## Sn4GeSe5 (I4)
r²SCAN results
hole mass (harmonic mean over directions): 0.251 m_e

## Mg2EuAs2 (P-3m1), -1.5% biaxial strain in the (0001) plane, other dimensions held
r²SCAN results
remark: without LO-TO splitting
highest zone-center phonon frequency: 289 cm⁻¹

## Y$_{2}$NBi (P4/nmm, no. 129), ε$_{biax}$ = +2% in the (110) plane
PET-OMAD-S (machine-learned potential) results
volume: 23.5 Å³ per atom

## ZrNbB4 (Immm)
r²SCAN results
volume: 9.7 Å³ per atom

## NaCaCdSb (F$\bar{4}$3m, no. 216), lattice fixed to that of NaCaCdBi
PBEsol+D3(BJ) results
theoretical band gap: 0.23 eV

## NaLi$_{3}$H$_{4}$Se$_{4}$ (C2, no. 5)
r²SCAN results
formation energy: -0.72 eV per atom

## Ba$_{2}$CaNbO$_{6}$ (C2/m, no. 12), uniaxially strained by -1.5% along [100]
LAK results
density of states within about 0.2 eV of the Fermi level: 0.922 states/eV per atom

## RbKLi$_{2}$Se$_{2}$ (P4mm, no. 99), +3% biaxial (110) strain at constant perpendicular cell length
r²SCAN results
mean distance to the nearest neighbour: 2.930 Å
shortest distance from Rb to its first shell of neighbours: 3.454 Å
longest distance from Rb to its first shell of neighbours: 3.596 Å

## ZnSnO$_{3}$ (R32, no. 155)
HISS results
theoretical band gap: 4.08 eV
measured: ZnSnO3 (phase not stated): band gap 3.5 eV (1e+20 carriers per cm³)

## Ca$_{2}$Pd$_{2}$Ag (Immm, no. 71)
LDA results
theoretical band gap: 0.00 eV

## MgHg2Zn3O6 (P3m1)
HSE results
mean electron effective mass: 0.19 electron masses

## Pb$_{4}$ZnS$_{3}$Se$_{2}$ (R3m, no. 160), lattice fixed to that of Pb$_{4}$CdS$_{3}$Se$_{2}$
r²SCAN results
lowest optical phonon at the zone centre (negative if imaginary): -47.98 cm⁻¹

## La$_{3}$SbAs$_{2}$ (Immm, no. 71)
HISS results
volume: 31.4 Å³ per atom

## MgIn$_{2}$Hf$_{3}$Ir$_{6}$ (Immm, no. 71)
r²SCAN results
volume: 16.6 Å³ per atom

## W$_{2}$Cr$_{3}$Si (Amm2, no. 38)
HSE results
theoretical band gap: 0.00 eV

## SnPbSi$_{2}$O$_{8}$ (Cmmm, no. 65)
LDA results
theoretical band gap: 1.17 eV

## Bi3Sb2Se (P-3m1)
HSEsol results
density of states within about 0.2 eV of the Fermi level: 0.545 states/eV per atom

## Al$_{5}$P$_{3}$As$_{2}$ (Imm2, no. 44)
vdW-DF3-opt2 results
volume: 21.6 Å³ per atom

## AuRhCu$_{2}$ (P4/mmm, no. 123)
LDA results
remark: doubtful: it relaxed to a cell whose proportions differ from the given one's by over 8%
density of states within about 0.2 eV of the Fermi level: 0.688 states/eV per atom
mean Fermi velocity: 3.841 10⁵ m/s

## SrCaAgP (F$\bar{4}$3m, no. 216)
MACE-MPA-0 (machine-learned potential) results
bulk modulus: 34 GPa

## ZnNi5V4O16 (C2/m)
GGA-PBEsol results
bulk modulus: 144 GPa

## In$_{5}$GaS$_{8}$ (I$\bar{4}$, no. 82), at p = 8 GPa
HISS results
volume: 19.0 Å³ per atom

## KCaI$_{2}$Br (P1, no. 1)
GGA-PBEsol results
shear modulus (Hill average): 4.17 GPa
Young's modulus (Hill average): 11.36 GPa
highest zone-centre vibration of the computed cell: 202.6 cm⁻¹
energy of mixing from KCaBr3 and KCaI3 in the R-3 structure: 5.880 meV/atom
Poisson's ratio (Hill average): 0.364
longitudinal speed of sound in a polycrystal: 2.405 km/s

## 2H-MoTe$_{2}$ (P6$_{3}$/mmc, no. 194), uniaxially strained by -1% along [1$\bar{1}$00]
r²SCAN+rVV10 results
remark: without LO-TO splitting
highest zone-center phonon frequency: 294 cm⁻¹
measured: unstrained MoTe2 (P63/mmc): highest zone-centre phonon 290 cm⁻¹ (micro-Raman)